HfSSe$_2$TaTe (Pm) / HSE12 / DOS near E$_F$ (about ±0.4 eV): 0.335 states/eV per atom
ZrScTi2Ni8Al4 (I4/mmm) / mBEEF / DOS near E$_F$ (about ±0.4 eV): 0.666 states/eV per atom
Ag$_2$GaInS$_4$ (I-42m) / MACE-MPA-0 (machine-learned potential) / volume per atom: 23.7 Å^3/atom
Ru$_4$W (I4/m) / HSE12s / volume per atom: 13.7 Å^3/atom
AlGa$_5$N$_7$Y (R3m), cell parameters taken from YSc$_5$AlN$_7$ / r2SCAN / ⟨d$_{NN}$⟩: 2.100 angstrom / mean bond length between the Ga site and its 6 nearest neighbours: 2.254 angstrom
Co$_2$Mn$_3$Ni$_7$ (Pmmm), -2.25% strain along [100], no Poisson relaxation / MEAM (force field) / E(ε) − E(0): 4.480 meV atom⁻¹ / uniaxial normal stress (compression negative): -5.765 GPa
ZnCdNbN3 (Cm) / HSE06 / calculated band gap: 2.87 eV
FePd$_7$ (Fm-3m), +1.5% (110) biaxial strain / PBEsol / net spin moment: 0.65 μB/atom
SrPt2P2 (I4/mmm) / r2SCAN / DOS near E$_F$ (about ±0.2 eV): 0.365 states/eV per atom
Fr$_2$LiNaSe$_2$ (P-4m2), +3% strain along [100], no Poisson relaxation / sX-LDA / calculated band gap: 2.08 eV
Y2Mn3CoPb4 (P-4m2) / PET-OMat-S (machine-learned potential) (remark: not the ground state) / min. optical phonon freq. at Γ (imag. as negative): -55.93 cm-1
Au$_5$In$_2$Sn$_2$ (P-3m1), at p = 1 GPa / PBEsol (remark: doubtful) / length of lattice vector c: 11.73 angstrom / longest Au–X distance (X = first-shell neighbor): 2.866 angstrom
CrO$_6$Sr$_2$Ta (P4/mbm), ferromagnetic / HSE06 (remark: doubtful: it includes the strain energy of another functional's geometry) / ΔH$_f$: -2.98 eV atom⁻¹
Fe$_3$PtSi$_4$ (R3) / HSE06 / ΔH$_f$: -0.17 eV atom⁻¹
Ti3AlN (Pm-3m), +3.6% uniaxial strain along [001] / BLYP / volume per atom: 14.6 Å^3/atom
bcc Ar (Im-3m) / rSCAN / calculated band gap: 9.48 eV [lab value: Ar (Fm-3m): optical gap 12.06 eV (n=1 exciton in vacuum-ultraviolet absorption)]
Co$_7$V (P-6m2) / PBEsol+SOC (remark: doubtful) / DOS near E$_F$ (about ±0.2 eV): 0.987 states/eV per atom / maximum site-projected spin moment: 1.527 Bohr magnetons / magnitude of the largest atomic orbital magnetic moment: 0.072 Bohr magnetons
C$_2$ScTa (Pmmn), ε_[100] = -3%, uniaxial / r2SCAN / DOS near E$_F$ (about ±0.2 eV): 0.123 states/eV per atom / E(ε) − E(0): 15.95 meV atom⁻¹ / uniaxial normal stress (compression negative): -14.51 GPa
AlAu$_2$BaGa (Pmm2), sheared by +1.2% between the [010] and [001] axes / vdW-DF2 / DOS near E$_F$ (about ±0.2 eV): 0.601 states/eV per atom
Ni2F5 (C2/c) / PET-OMat-S (machine-learned potential) / min. optical phonon freq. at Γ (imag. as negative): -303.7 cm-1
Al$_7$As$_4$Sb$_3$ (R3) / SevenNet-l3i5 (machine-learned potential) / second-order elastic constant C$_{44}$: 22.23 GPa / Poisson's ratio (Voigt–Reuss–Hill average): 0.319 / estimated Vickers hardness (empirical correlation): 3.692 GPa / longitudinal wave speed c$_L$ in a polycrystal: 4.926 km s⁻¹ / aggregate shear-wave velocity V$_S$: 2.539 km s⁻¹ / θ$_D$ from elastic constants: 283.2 K
AgAlTe$_4$Zr (I-4) / BEEF-vdW (remark: doubtful) / hole eff. mass (directional harmonic avg.): 1.042 m0
NaTaF$_6$ (sodium hexafluorotantalate) (P4$_2$/mcm) / r2SCAN (remark: doubtful) / effective mass of electrons: 6.37 m0
Rh2Al2Si (P-3m1), on the lattice of Co2Al2Si / r2SCAN / ⟨d$_{NN}$⟩: 2.362 angstrom / mean bond length between the Rh site and its 11 nearest neighbours: 2.490 angstrom